Within learned potential, on a structure that it relaxed and DFT didn't, a Ni3B(011) slab (Pnma) is found to have a hydrogen adsorption energy predicted by a machine-learning interatomic potential on a structure optimised by the potential rather than by DFT of -0.63 eV.
Within r2SCAN, YNiCu (Cmcm) is found to have a mass density of 7.00 g/cc, a formation energy ΔEcp relative to the most competing phases of 22 meV atom⁻¹, an atomisation energy per atom of 4.50 eV/atom and a density of states at the Fermi level of 0.57 per eV per atom.
Within r2SCANh, Cd7ZnTe8 (F-43m) is found to have a theoretical energy gap of 1.68 eV.
Within r2SCAN, the (20-21) surface of ScPdZn (P-62m) is found to have a γ_surf of 1.36 J m⁻².
Within a learned potential, harmonic, on a structure that the potential relaxed and DFT didn't, InPF6 (R-3m) is found to have a lowest Γ-point optical phonon frequency from a machine-learned potential (negative if imaginary) of 32 1/cm, a MLIP highest zone-center phonon frequency without the non-analytical correction of 846 1/cm, a phonon ω_min over cell-doubling q (ML potential, < 0 if imaginary) of -29 1/cm, a largest imaginary phonon frequency from a machine-learning potential (given as negative, 0 if none) of -29 1/cm and a MLIP maximum phonon frequency of 940 1/cm.
Hf16Mo16C31F (R3m) (spin-restricted) was studied in r2SCAN, where its atomic volume equals 11.5 Å3/atom.
Within r2SCAN+rVV10, cubic BaCl2 (Fm-3m) is found to have an atomic volume of 32.3 Å3/atom. When it is measured, the volume is 32.95 Å³/atom (diffraction).
a Ca3Au3In(102) slab (Pnma) was studied in r2SCAN, where its γ_surf equals 0.84 J m⁻².
The (100) surface of W2Si (Fddd) was studied in PBEsol, where its E_vac − EF equals 4.61 eV.
Within r2SCAN, the (101) surface of Nb2B (I4/mcm) is found to have an E_vac − EF of 3.39 eV.
Within GW (G₀W₀@r2SCAN), CsCd(NO2)3 (R3) (start: r²SCAN) is found to have a theoretical energy gap of 5.66 eV.
Within r2SCAN+rVV10, against HSE06's band edges, substitutional Li on the Ga site (LiGa) in AgMg2GaTe4 (I-42m) is found to have a trap depth of the deepest defect level, relative to the nearest band edge of 0.95 eV.
Within r2SCAN, ZnNiPt2O6 (Cmmm) is found to have a theoretical energy gap of 0.88 eV.
Within r2SCAN, TaNb2Re (Immm) is found to have a magnetic moment of 0.00 μB/atom.
a Mg2PdAg(001) slab (P4/mmm) was studied in r2SCAN, where its γ_surf equals 1.02 J m⁻².
TiO2-II was studied in r2SCAN, where its optical dielectric constant calculated with r2SCAN equals 6.69. Experimentally, TiO2 (P42/mnm) has an electronic permittivity of 6.34 (average over crystal directions).
Within HSE06, Sr2Ti3O8 (C2/m) is found to have a theoretical minimum direct band gap of 4.67 eV.
an Ag2CdGeTe2Se2(100) slab (C2) was studied in the study of adsorption in HSE06+D4 (starting from r2SCAN+rVV10's structures), where its H adsorption energy (HSE06+D4) equals 1.19 eV.
Within r2SCAN+D4, Zn8AsP7Se8S16 (Cm) is found to have a bulk modulus of 32 GPa.
Within LDA, a neutral In vacancy (VIn) in ScRh4In3 (I4/mmm) is found to have a change in net spin moment caused by a single vacancy of 0.00 μB.
Within r2SCAN+rVV10, delafossite CuTaN2 (R-3m) is found to have a mass density of 9.20 g/cc, a formation energy ΔEcp relative to the most competing phases of 142 meV atom⁻¹ and an atomisation energy per atom of 6.22 eV/atom.
SrCdGeS4 (Ama2) was studied in r2SCAN+U, at the ground state's structure, where its predicted Ce³⁺ 5d level position below the host CBM equals 0.37 eV.
LaSn2 (Cmmm) was studied in r2SCAN+rVV10, where its mass density equals 7.15 g/cc, its formation energy ΔEcp relative to the most competing phases equals 15 meV atom⁻¹, its atomisation energy per atom equals 4.43 eV/atom and its density of states at the Fermi level equals 0.46 per eV per atom.
Within r2SCAN+rVV10, Sc2OsZn (P4/mmm) is found to have a G of 61 GPa and an E of 157 GPa.